Simulation summary

crystal & space group & theory & volume [Å3/atom] & measured \\
\hline
rock-salt ZrC & - & HSE06 & 12.9 & volume 12.98 Å³/atom (298 K, diffraction) \\
CdZn$_2$S$_2$Se & C222 & HISS & 20.1 & - \\
Sn$_3$Si$_2$Ge$_4$C$_3$ & Cm & SevenNet-l3i5 (machine-learned potential) & 18.7 & - \\
Ti$_2$TaGe$_6$ & C222 & PBEsol & 15.6 & - \\